Calculated properties

DFT (LDA) predicts that Li2BaNb2O7 (I4/mmm) has a calculated band gap E$_g$ of 1.6 eV.

DFT-r2SCAN predicts that VGaO$_4$ (Cmcm) (-0.75% uniaxial strain parallel to [100]) has a calculated band gap E$_g$ of 3.5 eV.

DFT-HSE06 gives CsScMnI6 (P312) (-3% biaxial strain in the (0001) plane) a highest spin moment of any atom of 4.504 μB.

DFT-PBEsol predicts that Ni$_2$CoTa (Pmmn) has an E$_f$ of -0.3 eV per atom.

DFT-PBEsol gives LuCsCl$_2$Br$_2$ (R3m) (under 1.5 GPa) a V/N of 31 Å^3/atom.

HSE06+D3(BJ) gives Ti2SiSbTe2 (P-4m2) an E$_f$ of -0.7 eV per atom.

DFT-PBEsol predicts that GaAlN2 (P3m1) (P3m1 order with 25% unlike pairs) has an E$_f$ of -1.1 eV per atom.

DFT-r2SCAN predicts that WNbTaHfC$_4$ (Cm) (-1.5% axial strain along [001] at fixed cross-section) has a density of states within about 0.2 eV of the Fermi energy of 0.292 states/eV per atom, a strain energy of 4.883 meV/atom and a uniaxial stress (tension positive) of -9.440 GPa.

In the lab, ZnAs2 (monoclinic, P21/c) shows an electron mass of 0.35 m_e. TASK gives ZnAs$_2$ (Pna2$_1$) a m$_e$* of 0.50 m0.

DFT-HSE06 predicts that Rb4KH5 (R-3m) has a calculated minimum direct energy gap of 4.004 eV.

PET-OMat-S (machine-learned potential) predicts that Rb2GeClBr5 (I4mm) has an E$_f$ of -1.3 eV per atom.

DFT-PBEsol gives ordered Mg$_{0.4}$Zn$_{0.6}$S$_{0.2}$Se$_{0.8}$ (R3m) (-1.5% isotropic strain within the (10$\bar{1}$0) plane) a V/N of 23 Å^3/atom.

DFT (LDA) gives IrCaSr$_2$Se$_6$ (P2$_1$/c) a density of states within about 0.4 eV of the Fermi energy of 0.475 states/eV per atom.

HSEsol predicts that La3TiSb5 (P63/mcm) (remark: doubtful) has a density of states within about 0.4 eV of the Fermi energy of 0.261 states/eV per atom.

SevenNet-0 (machine-learned potential) predicts that Mo$_2$VHfN$_4$ (P3m1) (+0.5% isotropic strain within the (0001) plane) has a strain energy of 0.803 meV/atom and an average in-plane stress (σ$_{xx}$ + σ$_{yy}$)/2 (tensile > 0) of 2.477 GPa.

DFT-r2SCAN predicts that PtFeHf$_2$Sb$_2$ (I$\bar{4}$2d) (+1.2% isotropic strain within the (001) plane) has a strain energy of 4.967 meV/atom and an average in-plane stress (σ$_{xx}$ + σ$_{yy}$)/2 (tensile > 0) of 3.283 GPa.

PET-OMAD-S (machine-learned potential) predicts that Cu$_4$ZrIn (F$\bar{4}$3m) has a V/N of 14 Å^3/atom.

DFT-HSE06 predicts that VBaO$_2$H (P4/mmm) has a calculated band gap E$_g$ of 2.4 eV.

DFT-r2SCAN gives ordered In$_2$SSe$_{0.5}$Te$_{1.5}$ (Imm2) a density of 6.111 g cm⁻³, an average distance from each atom to its closest neighbor of 2.803 angstrom, an a-axis length of 4.161 angstrom, a b of 5.712 angstrom, a lattice parameter c of 22.53 angstrom and an average distance from the In site to the atoms in its nearest-neighbour shell of 2.945 angstrom.

PET-MAD-S 1.6 (machine-learned potential) gives Mo15Sn2Se19 (R-3c) (-3% biaxial strain in the (0001) plane, other dimensions held) a strain energy of 10.80 meV/atom and an average in-plane stress (σ$_{xx}$ + σ$_{yy}$)/2 (tensile > 0) of -2.756 GPa.

DFT-r2SCAN predicts that CsCl-type InRh (-1.5% isotropic strain within the (001) plane) has a calculated band gap E$_g$ of 0.0 eV.

DFT-r2SCAN gives ordered In$_{0.8}$Al$_{0.2}$Sb (R$\bar{3}$m) a density of states within about 0.2 eV of the Fermi energy of 0.585 states/eV per atom.

MEAM (force field) predicts that VNi (P4/mmm) (-0.5% uniaxial strain along [001]) has a V/N of 12 Å^3/atom.

DFT-PBEsol predicts that NiRuTi$_2$Sb$_2$ (I$\bar{4}$2d) has an E$_f$ of -0.6 eV per atom.

As measured, C40H42 (P-1) has a volume of 9.01 Å³/atom (100 K, diffraction). rVV10 gives C40H42 (P-1) a V/N of 9 Å^3/atom.

DFT-r2SCAN gives Lu$_3$Si (Pm$\bar{3}$m) a density of 10.13 g cm⁻³, an average distance from each atom to its closest neighbor of 3.177 angstrom, an a-axis length of 4.492 angstrom and a mean bond length between the Lu site and its 12 nearest neighbours of 3.177 angstrom.

Experimentally, Bi2SrO6 (P-31m) at ambient pressure has a volume of 15.77 Å³/atom (diffraction). DFT-HSE06 gives Bi$_2$SrO$_6$ (P$\bar{3}$1m) (under 5 GPa) a V/N of 15 Å^3/atom.

DFT-r2SCAN predicts that Cs2KVBr6 (Fm-3m) (spins ferromagnetic) has an E$_f$ of -1.8 eV per atom.

optB88-vdW gives Mn$_2$Sr$_2$CP$_2$ (C2/m) a density of states within about 0.2 eV of the Fermi energy of 0.656 states/eV per atom.

DFT-r2SCAN gives Mn3Pd5 (P4/mmm) (spins ferromagnetic) a magnetic moment per atom of 1.8 μ_B/atom.

DFT-HSE06 predicts that LaTaO4 (Cmc21) (+0.75% shear strain between [001] and [100]) has a calculated minimum direct energy gap of 5.098 eV, a strain energy of 0.250 meV/atom and a shear stress of 0.789 GPa.

MACE-MPA-0 (machine-learned potential) predicts that Na$_5$PO$_4$Te (P4/nmm) has a single-crystal elastic constant C44 of 19.19 GPa, a Poisson's ratio ν$_H$ in the Hill approximation of 0.283, a polycrystalline P-wave velocity of 4.511 km/s, a shear sound speed (polycrystalline) of 2.480 km/s and a Debye temperature from elastic constants of 307.1 K.